Simulation summary

compound, space group, theory, calculated electronic band gap [eV], experiment
KNbSe₂, "P6₃/mmc, No. 194", HSE06, 1.19, -
Ba2H3Cl, P-3m1, HSE06, 3.04, -
cubic potassium hexabromostannate(IV), -, HSE06, 2.27, -
BH₄N, "Amm2, No. 38", HSE06, 6.39, -
As₂HeSe₃, "Pmn2₁, No. 31", HSE06, 2.36, -
AuF₂K, "R3̄m, No. 166", HSE06, 4.17, -
F₄PbRb₂, "Pnma, No. 62", r2SCAN, 3.73, -
Bi₂HgO₄, "C2/m, No. 12", HSE06, 3.37, -
TlLuS2, R-3m, HSE06, 1.76, -
Rb2PtBr4, P4/mmm, rev-vdW-DF2, 1.38, -
L-antimony(III) oxide fluoride, -, HSE06, 4.54, -
Cd₃Lu₂Mg, "Pmm2, No. 25", r²SCAN+rVV10, 0.00, -
AlBe₃LiS₅, "P2₁, No. 4", GW (G0W0@r²SCAN), 5.74, -
Rb₂S₂ (dirubidium disulfide), "Immm, No. 71", G0W0 with spin-orbit coupling, 4.18, -
K2BiCuCl6, R3, HSE06, 3.66, -
AcP, Fm-3m, HSE06, 0.54, -
CdBr2, P63mc, DD-r²SCANH with spin-orbit coupling, 5.04, CdBr2 (R-3m): band gap 4.5 eV
GaSbO₄ (gallium antimonate), "I4₁md, No. 109", HSE06, 2.91, -
BeF₄KLi, "R3, No. 146", HSE06, 9.19, -
B₄ReSc, "Cmmm, No. 65", r2SCAN, 0.00, -
β-aluminium titanate, -, HSE06, 4.75, -
Ba₂BiO₆Ta, "R3̄, No. 148", DD-RSH-CAM with spin-orbit coupling, 3.69, "Ba2BiO6Ta (R-3): band gap 3.2 eV (film, 40 nm, optical absorption)"
demicheleite-(Br) (BiSBr), Pnma, DD-RSH-CAM with spin-orbit coupling, 2.36, band gap 1.88 eV (SbSI type)
As₂CdLi₄, "Pmm2, No. 25", G0W0 with spin-orbit coupling, 1.65, -